Computed values

Ge₂STe [Pm, monoclinic], under biaxial strain of +1.6% in the (100) plane, other dimensions fixed by PBE => mean in-plane stress, positive in tension 0.808 GPa
hcp Nb [P63/mmc] by PBEsol => volume 18.0 Å³ per atom [expt.: Nb (Im-3m): volume 18.56 Å³/atom (diffraction)]